Task: estimate the r2SCAN meta-GGA result for Ti2WZr2C5 in R3m, rhombohedral (+1% strain applied along the [0001] axis).
Answer: average transverse strain -0.223 %

Q: What does mBEEF give for Hf6N6TeS2 in P-31m, trigonal?
A: The computed lowest direct bandgap is 0.923 eV.

Q: What does SCAN+rVV10 give for Ba2CdH6 in I4/mmm?
A: The formation energy is -0.45 eV atom⁻¹.

Task: estimate the HSE06 hybrid DFT result for TaBiO4 in P2/c, monoclinic.
Answer: computed lowest direct bandgap 3.918 eV and orientationally averaged effective hole mass (harmonic average) 0.802 mₑ
Experiment gives TaBiO4 (P-1) a band gap of 3.06 eV (powder, UV-vis diffuse reflectance).

Task: estimate the GW (G0W0 from HSE06) result for Sr2Ge3S8 in C2/m, monoclinic.
Answer: computed band gap 1.98 eV

Task: estimate the r2SCAN+D3(BJ) result for CdAgCuSiSe2Te2 in Aem2, orthorhombic (remark: doubtful: it includes the strain energy of another functional's geometry).
Answer: relative energy E_rel (reference: C2 ordering) 6.059 meV per atom

Q: What does DFT-LDA give for Ga2TeSe in P-3m1, trigonal?
A: The computed lowest direct bandgap is 0.163 eV.
Measurements on GaTe0.5Se0.5 (alloy, monoclinic, C2/m) find a band gap of 1.8 eV (nanostructure, photoluminescence).

Task: estimate the r2SCAN meta-GGA result for V2NiSe6 in C2/m, monoclinic.
Answer: computed band gap 0.00 eV